First-principles data

Q: What does r²SCAN give for the (010) surface of SnSiO4 in Cmmm (6.5 Å film) (remark: doubtful: it includes the strain energy of another functional's geometry)?
A: The surface energy σ is 1.29 J m-2.

Task: estimate the PET-OMAD-S (machine-learned potential) result for the (100) surface of Ga2AlP2Sb in I-4m2 (4.1 Å film).
Answer: surface energy σ 0.62 J m-2

Q: What does MACE-MPA-0 (machine-learned potential) give for a neutral vanadium-on-Si antisite defect (next to 1 Co and 3 Ni) in V2CoNiSi2 in R3m, no. 160 (24-site supercell, all Δμ = 0 relative to the elemental phases)?
A: The defect formation enthalpy ΔHf is 2.98 eV.

Task: estimate the GGA-PBEsol result for Sb-site Sn (Sn_Sb) (site 2 of 2) in β-diantimony tritelluride (1 of 12 replaced) (remark: doubtful: the k-mesh, or the interpolation on it, may be too coarse).
Answer: a-axis lattice constant 7.616 angstrom, lattice constant b 21.98 angstrom and unit-cell parameter c 4.443 angstrom

Q: What does r²SCAN give for Ti3CoNi2GeSi2 in Pm, no. 6 (remark: doubtful: it includes the strain energy of another functional's geometry)?
A: The ΔHf is -0.75 eV atom⁻¹.

Q: What does HSE06 give for 4H-germanium(0001) surface in P63/mmc, no. 194 (H-terminated 20.0 Å slab)?
A: The electron affinity χ is 4.00 eV.

Task: estimate the MEAM (force field) result for SiC3 in P-4m2, no. 115.
Answer: bulk modulus K 179 GPa

Q: What does LDA give for BaMnGe in P4/nmm, no. 129 (remark: doubtful: this method may have relaxed the cell to another structure than the given one)?
A: The magnetic moment is 0.71 μ_B/atom.

Task: estimate the GGA-PBEsol result for TaNbO5 in P2/m.
Answer: a-axis lattice constant 5.682 angstrom, lattice constant b 3.558 angstrom and unit-cell parameter c 11.98 angstrom

Q: What does revPBE+D3(BJ) give for ordered In0.5Ga0.5Se0.5Te0.5 in R3m, no. 160?
A: The reciprocal of the direction-averaged inverse hole effective mass is 0.190 m₀.

Q: What does GGA-PBEsol give for ScIn3Al2N6 in P3m1, no. 156?
A: The a-axis lattice constant is 3.380 angstrom and the unit-cell parameter c is 16.40 angstrom.

Task: estimate the HSE06@PBE result for the (0001) surface of α-quartz SiO2 in P3121 (7.4 Å film).
Answer: theoretical electronic band gap 5.32 eV
In the lab, bulk SiO2 (quartz, P3121) shows a band gap of 9.0 eV (approximate).

Q: What does GGA-PBEsol give for ZrNbP(001) surface in Pnma, no. 62 (12.4 Å thick film)?
A: The DOS near EF (about ±0.2 eV) is 0.540 states/eV per atom.

Q: What does revPBE give for Mg3Zn3TeSe5 in P31m, no. 157 (remark: doubtful: it includes the strain energy of another functional's geometry)?
A: The ΔHf is -0.90 eV atom⁻¹.

Q: What does GGA-PBE give for ScInSiGeO7 in P1, no. 1?
A: The reciprocal of the direction-averaged inverse hole effective mass is 2.056 m₀.

Q: What does LDA give for a sheet of In2S3 in R-3m (1 layer)?
A: The ionization potential is 6.98 eV.

Q: What does GGA-PBEsol give for Au-site Ag (Ag_Au) in AuGaAl in R-3m, no. 166 (1 of 8 replaced) (remark: doubtful)?
A: The substitution energy E_sub is 1.08 eV.

Task: estimate the PBE+D3(BJ) result for a neutral Se vacancy (next to 3 Pt) in TiPtSe4 in P-3m1 (24-atom cell).
Answer: DOS near EF (about ±0.4 eV) 0.384 states/eV per atom

Task: estimate the GGA-PBE result for L10 NiFe(110) surface (10.7 Å thick film) (remark: doubtful).
Answer: DOS near EF (about ±0.2 eV) 0.972 states/eV per atom and degree of spin polarisation around EF -50.77 %

Q: What does optB88-vdW give for LaSi2NbO8 in I-4m2, no. 119 (remark: doubtful)?
A: The CBM effective mass is 3.16 m₀.

Task: estimate the GGA-PBE result for ordered PbS0.5Se0.5(110) surface in P4/mmm, no. 123 (12.2 Å thick film).
Answer: electron affinity χ 3.32 eV

Q: What does rev-vdW-DF2 give for a nanosheet of Mn2PAsS6 in Cm, no. 8 (1L nanosheet)?
A: The cleaving energy is 0.13 J m-2.

Q: What does LDA give for Ge-site Sb (Sb_Ge) (site 2 of 3) in ordered Ge1.5Si1.5N4 in Cc, no. 9 (1 of 6 replaced) (remark: doubtful: it includes the strain energy of another functional's geometry)?
A: The substitution energy E_sub is 3.91 eV.

Task: estimate the HSE06@PBE result for a sheet of Mo2S3Se in Cm (2 layers).
Answer: theoretical electronic band gap 1.61 eV
Measurements on Mo2S3Se (alloy, P63/mmc) find an optical gap of 1.79 eV (1 layer, photoluminescence).